Calculated properties

Q: What does GGA-PBEsol give for Cu2GaAlO4 (space group P-3m1)?
A: The K_0 is 174 GPa.

Q: What does r²SCAN give for TiV3O6 (space group R3)?
A: The density of states at the Fermi energy is 0.673 states/eV per atom, the degree of spin polarisation around E_F is 3.70 % and the maximum site-projected spin moment is 1.885 Bohr magnetons.

Task: estimate the LDA result for MoGeSi (space group I4mm) (biaxially strained by -1.5% in the (001) plane).
Answer: electronic DOS in a window of about ±0.2 eV centered on the Fermi energy 0.142 states/eV per atom, strain energy E_s 9.430 meV atom⁻¹, average in-plane stress (tensile positive) -7.345 GPa and mean magnitude of the group velocity on the Fermi surface 4.545 10⁵ m/s

Task: estimate the GW (G0W0@PBE) result for cubic perovskite cesium cadmium fluoride (space group Pm-3m).
Answer: calculated band gap 6.07 eV

Q: What does MACE-MPA-0 (machine-learned potential) give for BaCdAsF (space group P4/nmm) ([001] axis strained by +3%, remaining dimensions unchanged)?
A: The strain energy E_s is 3.432 meV atom⁻¹ and the uniaxial stress σ (positive in tension) is 1.499 GPa.

Task: estimate the MS2 result for GeTiO3 (space group P4mm).
Answer: calculated band gap 1.76 eV

Q: What does optB88-vdW give for HfTi2N3 (space group P-3m1)?
A: The atomic volume is 10.3 Å3/atom.

In experiments on GaSb (F-43m), the shear modulus is 34 GPa (polycrystal, 298 K), the Young's modulus is 88 GPa (zincblende, isotropic polycrystal average), the C11 is 88.4 GPa (at 298 K, from ultrasonic wave velocities), the C12 is 40.3 GPa (cubic) and the C44 is 43.2 GPa (300 K).
Task: estimate the GGA-PBE result for zinc-blende GaSb (space group F-43m).
Answer: Hill shear modulus 29.07 GPa, Young's modulus (Voigt–Reuss–Hill average) 71.41 GPa, elastic tensor component C11 71.32 GPa, elastic tensor component C12 30.05 GPa and elastic tensor component C44 36.58 GPa

In the lab, unstrained ScN (rock-salt, Fm-3m) shows a smallest direct gap of 2.1 eV.
Q: What does HSE06 give for scandium nitride (space group F-43m) (keeping the GaN lattice)?
A: The calculated E_g^dir is 3.534 eV.

Task: estimate the GGA-PBE result for FeNi2Sn7 (space group Fmm2).
Answer: atomic volume 20.6 Å3/atom

Task: estimate the GGA-PBE result for Ca2Cu6P5 (space group I4/mmm) (-1% biaxial strain in the (001) plane).
Answer: electronic DOS in a window of about ±0.4 eV centered on the Fermi energy 0.214 states/eV per atom and strain energy E_s 2.078 meV atom⁻¹

Q: What does PBE+D3(BJ) give for ReWS4 (space group P-3m1) (keeping the TaWS4 lattice)?
A: The mean nearest-neighbor separation is 2.408 angstrom and the mean Re-site bond distance (CN = 6) is 2.394 angstrom.

Task: estimate the PET-OMat-S (machine-learned potential) result for GaAl2As2Sb (space group P3m1).
Answer: E_form -0.29 eV/atom

Task: estimate the GGA-PBEsol result for Co2PAs2Cl (space group P21) (shear strain of +2.4% between the [001] and [010] directions) (remark: doubtful: the average over energy may be far from the value at the Fermi level itself, and can even change the other way).
Answer: electronic DOS in a window of about ±0.4 eV centered on the Fermi energy 0.356 states/eV per atom

Task: estimate the optB88-vdW result for HfVO4 (space group Pc) (at 7.5 GPa).
Answer: calculated band gap 0.00 eV

Q: What does r²SCAN+rVV10 give for Ag3CdNiSe4 (space group P-43m)?
A: The electronic DOS in a window of about ±0.2 eV centered on the Fermi energy is 0.574 states/eV per atom, the degree of spin polarisation around E_F is 20.12 % and the maximum site-projected spin moment is 0.980 Bohr magnetons.

In the lab, MnSb (P63/mmc) shows a volume of 21.42 Å³/atom (diffraction).
Q: What does GGA-PBEsol give for manganese antimonide (space group P63/mmc) (starting from the P63/mmc structure)?
A: The atomic volume is 18.8 Å3/atom.

Q: What does GFN1-xTB (tight binding) give for GeSi11 (space group Cm) (biaxially strained by +3.6% in the (001) plane)?
A: The strain energy E_s is 24.55 meV atom⁻¹ and the average in-plane stress (tensile positive) is 4.648 GPa.

Q: What does GGA-PBE give for In3GaN4 (space group P3m1) (-0.8% [0001] uniaxial strain)?
A: The strain energy E_s is 0.636 meV atom⁻¹ and the uniaxial stress σ (positive in tension) is -1.605 GPa.

Q: What does LAK give for LaBiAl2O6 (space group P4/nbm) (remark: doubtful: it includes the strain energy of another functional's geometry)?
A: The ΔE vs. I-42m order is 3.762 meV atom⁻¹.

Task: estimate the GGA-PBE result for YPb2TaO6 (space group P4/mmm) (keeping the ScPb2TaO6 lattice).
Answer: mean nearest-neighbor separation 2.152 angstrom and mean Y-site bond distance (CN = 6) 2.096 angstrom

In experiments on HfSiO4 (I41/amd), the formation enthalpy is -2050 kJ/mol (powder, 298 K, drop solution calorimetry).
Q: What does GGA-PBE give for hafnium silicate (space group P-4m2) (remark: doubtful)?
A: The E_form is -2.52 eV/atom.

Task: estimate the rSCAN result for TiP-type hafnium phosphide (space group P63/mmc).
Answer: electronic DOS in a window of about ±0.2 eV centered on the Fermi energy 0.242 states/eV per atom

Q: What does HSE06@PBE give for a free-standing 2D crystal of Hf2SnS3Se3 (in-plane strain: -3%, biaxial)?
A: The calculated band gap is 1.16 eV.

Q: What does GGA-PBE give for HfTa3Nb2N6 (space group P3m1) (remark: doubtful: it includes the strain energy of another functional's geometry)?
A: The E_form is -1.15 eV/atom.

Task: estimate the HSE06@PBE result for Cd4S3Se (space group P3m1).
Answer: calculated E_g^dir 1.552 eV

Q: What does PBE0 give for SnSi5 (space group P3m1) (biaxially strained by -0.5% in the (0001) plane)?
A: The calculated band gap is 1.42 eV.

Task: estimate the GGA-PBE result for gadolinium vanadate (space group I41/amd) (biaxially strained by +2% in the (110) plane).
Answer: maximum site-projected spin moment 6.779 Bohr magnetons, strain energy E_s 5.273 meV atom⁻¹ and average in-plane stress (tensile positive) 3.048 GPa

In the lab, unstrained SrCoO3 (Pm-3m) shows a volume of 11.23 Å³/atom (diffraction).
Q: What does SevenNet-l3i5 (machine-learned potential) give for cubic perovskite SrCoO3 (space group Pm-3m) (+2% biaxial strain in the (111) plane)?
A: The atomic volume is 11.8 Å3/atom.

Q: What does r²SCAN give for Sr2BiTaO6 (space group R-3)?
A: The calculated band gap is 2.76 eV.

Q: What does SevenNet-0 (machine-learned potential) give for Sn4S5Se3 (space group Cm)?
A: The Hill shear modulus is 15.02 GPa, the Young's modulus (Voigt–Reuss–Hill average) is 38.42 GPa, the Poisson's ratio (Voigt–Reuss–Hill average) is 0.279, the speed of sound (longitudinal, polycrystalline) is 3.240 km s⁻¹, the polycrystalline shear wave velocity is 1.794 km s⁻¹ and the elastic Debye temperature θ_D is 201.2 K.

Q: What does GGA-PBEsol give for CoAg2Cu (space group Ama2) (+1% [010] uniaxial strain)?
A: The electronic DOS in a window of about ±0.2 eV centered on the Fermi energy is 0.740 states/eV per atom, the degree of spin polarisation around E_F is -57.00 %, the maximum site-projected spin moment is 1.556 Bohr magnetons, the strain energy E_s is 0.388 meV atom⁻¹ and the uniaxial stress σ (positive in tension) is 0.875 GPa.